DFT results

hybrid DFT (HSE06) run on Pb3S2Te (C2/m, monoclinic), C2/m configuration finished: energy of formation = -0.5 eV per atom
DFT (PBEsol) run on RhCoAl2 (Fm-3m, cubic) finished: lowest optical phonon at the zone centre (negative if imaginary) = 219.0 cm⁻¹
DFT (r2SCAN) run on SnGeO4 (Cmmm, orthorhombic), biaxially strained by +2.4% in the (100) plane finished: lattice constant a = 6.367 Å, lattice constant b = 6.708 Å, lattice constant c = 3.124 Å, density = 6.356 g/cm³, mean distance to the nearest neighbour = 1.936 Å, shortest distance from Ge to its first shell of neighbours = 1.867 Å
hybrid DFT (HSE06) run on Ga3Al2P2Sb3 (I-4m2, tetragonal) (remark: doubtful: it includes the strain energy of another functional's geometry) finished: energy of formation = -0.3 eV per atom
DFT (PBEsol) run on InBPSb (Pmmm, orthorhombic) finished: density = 6.059 g/cm³, mean distance to the nearest neighbour = 2.556 Å, lattice constant a = 3.586 Å, lattice constant b = 3.644 Å, lattice constant c = 5.837 Å, mean distance from the B site to its 14 nearest neighbours = 3.204 Å
MS1 run on Pb3SnSe2Te2 (P4/mmm), -1.5% uniaxial strain along [110] finished: volume = 31 Å³ per atom
DFT-LDA run on Ru2CoPtNi2 (P4mm, tetragonal) finished: density of states within about 0.2 eV of the Fermi level = 1.257 states/eV per atom, spin polarisation near the Fermi level = -10.36 %, shear modulus (Hill average) = 144.4 GPa, Young's modulus (Hill average) = 373.6 GPa, elastic constant C11 = 522.1 GPa, elastic constant C12 = 175.8 GPa
DFT (r2SCAN) run on Ca3MgZn3 (Imm2, orthorhombic) finished: density of states within about 0.2 eV of the Fermi level = 0.661 states/eV per atom
DFT (r2SCAN) run on AgGaTeS (I2_12_12_1, orthorhombic), keeping the AgInTeS lattice finished: mean distance to the nearest neighbour = 2.559 Å, mean distance from the Ga site to its 4 nearest neighbours = 2.538 Å
BEEF-vdW run on Rb2SnSb2 (Ibam, orthorhombic) finished: energy of formation = -0.4 eV per atom
DFT (r2SCAN) run on YRhZn4 (F-43m, cubic) finished: onset of strong absorption (10 per μm) = 1.164 eV, reflectance at 589 nm = 62.23 %, refractive index at 589 nm = 5.155, extinction coefficient at 589 nm = 4.088, refractive index at 193 nm = 1.063, extinction coefficient at 193 nm = 1.804
MACE-MPA-0 (machine-learned potential) run on NbMo8 (I4/mmm, tetragonal) finished: bulk modulus = 304 GPa
hybrid DFT (HSE06) run on Sn6Ge5Si (P3m1), -2.4% biaxial strain in the (0001) plane finished: density of states within about 0.4 eV of the Fermi level = 0.140 states/eV per atom
r2SCAN+SOC run on Ba3Mg3In2Ga (P-62m, hexagonal) finished: energy of formation = -0.3 eV per atom
PBEsol+U run on VO (P4/nmm, tetragonal) finished: density of states within about 0.2 eV of the Fermi level = 0.655 states/eV per atom, mean Fermi velocity = 3.900 10⁵ m/s
Tersoff (force field) run on Si2C3 (C2/m, monoclinic), -1% uniaxial deformation along [100] (remark: doubtful: it relaxed to a cell whose proportions differ from the given one's by over 8%) finished: volume = 10 Å³ per atom
MACE-MPA-0 (machine-learned potential) run on paramontroseite VO2 (Pnma), -1.6% biaxial strain in the (010) plane (remark: doubtful: it relaxed to a cell whose proportions differ from the given one's by over 8%) finished: energy relative to the unstrained cell = 3.814 meV/atom, mean in-plane stress, positive in tension = -3.380 GPa
DFT (r2SCAN) run on K2ReF6 (P-3m1) finished: calculated band gap = 2.4 eV
vdW-DF2 run on rocksalt NbC finished: volume = 12 Å³ per atom [measured: volume = 11.16 Å³/atom (diffraction)]
SevenNet-l3i5 (machine-learned potential) run on MnGeO3 (R32, rhombohedral) (remark: not the ground state) finished: volume = 11 Å³ per atom [measured: MnGeO3 (Pbca): volume = 12.07 Å³/atom (diffraction)]
DFT (PBEsol) run on Na2FeRuO6 (R-3, rhombohedral) finished: lattice constant a = 5.242 Å, lattice constant c = 12.76 Å, density = 4.906 g/cm³, mean distance to the nearest neighbour = 1.950 Å
DFT (r2SCAN) run on LuInAl2O6 (P4/mmm) finished: energy of formation = -2.7 eV per atom
DFT (PBEsol) run on MoRu2Ni (P4/mmm, tetragonal) finished: volume = 13 Å³ per atom
DFT-LDA run on Ir2Rh4Al3Cd3 (Pmmm, orthorhombic) finished: density of states within about 0.4 eV of the Fermi level = 0.430 states/eV per atom
HSE06+D3 run on SOCl2 (P2_1/c, monoclinic), at 2 GPa finished: volume = 21 Å³ per atom
DFT-LDA run on Y5Ge3 (P63/mcm), at 3 GPa finished: density of states within about 0.4 eV of the Fermi level = 0.632 states/eV per atom
DFT (PBEsol) run on VZrCN (R3m) finished: density of states within about 0.2 eV of the Fermi level = 0.437 states/eV per atom, mean Fermi velocity = 4.112 10⁵ m/s
DFT (r2SCAN) run on Au2MgSiS3Se (Cm, monoclinic) finished: volume = 22 Å³ per atom
GW (G₀W₀@r2SCAN) run on Al2Te3 (I41md) finished: calculated smallest direct gap = 3.171 eV [measured: Al2Te3 (hexagonal, P63mc): band gap = 2.3 eV]
DFT (PBEsol) run on RhCo6 (C2/m, monoclinic) finished: net moment = 1.5 μB per atom
hybrid DFT (HSE06) run on beta-CsSnBr3 finished: calculated band gap = 1.1 eV
PET-OMat-S (machine-learned potential) run on Ti2CN (P-3m1, trigonal), P-3m1-ordered, unlike-pair fraction 33% finished: energy of formation = -1.2 eV per atom